Mn2TiSe4(010) surface (space group Cm, monoclinic), 8.7 Å thin film | r2SCAN+rVV10 | work function φ 5.19 eV
Na2LiRhCl6 (space group R3, rhombohedral), neutral vacant Na site (site 1 of 2), 30-atom supercell, referenced to the pure elements | r2SCAN+D3(BJ)-ATM (remark: doubtful: it includes the strain energy of another functional's geometry) | formation enthalpy 4.46 eV
Co2FeNi (space group Pmm2, orthorhombic) | BEEF-vdW | electronic DOS in a window of about ±0.4 eV centered on the Fermi energy 1.059 states/eV per atom | DOS spin polarization near EF -64.95 % | largest local spin magnetic moment μ_spin 2.570 μ_B
Ti4Rh3Co (space group P4/mmm, tetragonal), Hf on the Ti site (13-fold site), 1 in every 16 substituted | r2SCAN+rVV10 (remark: doubtful: it includes the strain energy of another functional's geometry) | substitution energy 0.21 eV
Ir4Cu3O12 (space group Im-3, cubic), Mn on the Cu site, 1 in every 6 substituted | PBEsol | net spin magnetisation per cell 1.575 μ_B | largest local spin magnetic moment μ_spin 3.179 μ_B
NbVO5 (space group Pnma), P substituting for O (site 4 of 4), 1 in 20 | HSE06 | calculated largest spacing between adjacent energy levels near the Fermi level 1.344 eV | calculated gap between the highest occupied and lowest unoccupied levels 1.344 eV | net spin magnetisation per cell 1 μ_B | largest local spin magnetic moment μ_spin 0.440 μ_B
TlSe-type InGaSe2(100) surface, 12.2 Å thin film | PET-MAD-S 1.6 (machine-learned potential) | γ_surf 0.15 J/m2
Ba2LaNbO6 (space group P21/c), neutral Nb-on-La antisite, 40-atom cell | r2SCAN+rVV10 (remark: doubtful: the moment doesn't fit the electron count, so bands are partly filled on this k-mesh) | net spin magnetisation per cell 0.887 μ_B | largest local spin magnetic moment μ_spin 0.446 μ_B
Lu3ScO6 (space group R-3) | TM | calculated largest spacing between adjacent energy levels near the Fermi level 3.963 eV | calculated gap between the highest occupied and lowest unoccupied levels 3.963 eV
Pd2In3 (space group P-3m1, trigonal) | HSE06 (remark: doubtful) | electronic DOS in a window of about ±0.4 eV centered on the Fermi energy 0.272 states/eV per atom
RbSb (space group P21/c), (010) surface, 17.9 Å film | optPBE-vdW (remark: doubtful: it includes the strain energy of another functional's geometry) | γ_surf 0.38 J/m2
AgBC4P3N (space group R3m, rhombohedral) | PBEsol | highest zone-center phonon frequency of the computed cell 2285 cm⁻¹
La8PdSn2(001) surface (space group C2/m, monoclinic), 6.4 Å thin film | r²SCAN | work function φ 2.97 eV
Hf4Ti4C5 (space group R3m, rhombohedral), Cl on the C site (site 3 of 3), 1 in every 10 substituted | TM (remark: doubtful: it includes the strain energy of another functional's geometry) | substitution energy 0.53 eV
Ni4AgS8(001) surface (space group F-43m, cubic), 4.8 Å thin film | r²SCAN | γ_surf 0.35 J/m2
zircon-type GdCrO4 | PBEsol+SOC | electronic DOS in a window of about ±0.4 eV centered on the Fermi energy 0.435 states/eV per atom | largest local spin magnetic moment μ_spin 6.762 μ_B | largest single-atom μ_orb (magnitude) 0.020 μ_B; vs measured: ordered moment = 6.8 μB (for Gd, 2 K, neutron powder diffraction)
SnPbTi2O6 (space group I4mm) | PET-MAD-S 1.6+D3(BJ) (machine-learned potential) | B0 68 GPa
In3BiTe4 (space group I4/mmm), (100) surface, 12.5 Å film | HSE06 | work function φ 4.36 eV
rock-salt CrN (space group Fm-3m), (001) surface, 6.1 Å film | PBEsol+DMFT (remark: not the ground state) | largest long-lived d-shell local moment in the paramagnetic state 2.104 μ_B | largest instantaneous d-shell magnetic moment 2.648 μ_B
Cs3K2AuAs2(11-20) surface (space group R-3m, rhombohedral), 6.0 Å thin film | HSE06 | valence band maximum below the vacuum level 1.32 eV
GeSi4C2 (space group Cm, monoclinic), As on the Si site (site 5 of 8), 1 in every 24 substituted | r2SCAN+SOC (remark: doubtful: it includes the strain energy of another functional's geometry) | substitution energy 0.10 eV
Rh4Cu(110) surface (space group I4/m, tetragonal), 12.6 Å thin film | r2SCAN+SOC | electronic DOS in a window of about ±0.2 eV centered on the Fermi energy 1.296 states/eV per atom
KAuCl2 (space group P63/mmc, hexagonal) | WC | average electron effective mass 0.65 mₑ
SrMgPd2 (space group R-3m) | PBEsol | B0 48 GPa
In4GaP2As3 (space group C2, monoclinic), Hg on the In site (next to 3 As and 1 P), 1 in every 12 substituted | HSE06 (remark: doubtful: it includes the strain energy of another functional's geometry) | substitution energy 1.74 eV
Si-III(110) surface, H-passivated thin film, t = 4.7 Å | LDA | valence band maximum below the vacuum level 5.14 eV
LiBaBi(11-20) surface (space group P63/mmc, hexagonal), 9.9 Å thin film | mBEEF | calculated lowest direct bandgap 0.741 eV
InGa4P2Sb3(11-20) surface (space group R3m, rhombohedral), 6.3 Å thin film | r²SCAN | conduction band minimum below the vacuum level 4.62 eV
BaSrAgSbO6 (space group I-4, tetragonal) | HSE06 | atomic volume 13.9 Å3/atom
NiGeO3(0001) surface (space group R-3, rhombohedral), 9.1 Å thin film | HISS | valence band maximum below the vacuum level 7.08 eV
Cd2Zn3O5 (space group Imm2, orthorhombic), Cu on the Zn site (site 1 of 2), 1 in every 9 substituted | r²SCAN | unit cell dimension a 3.374 Å | cell length b 16.95 Å | lattice constant c 4.667 Å | average distance from the dopant site to its 4 nearest neighbors 1.978 Å | relative variation of the volume per atom -0.372 %
V3C(100) surface (space group Pmmn, orthorhombic), 8.3 Å thin film | r²SCAN | γ_surf 2.63 J/m2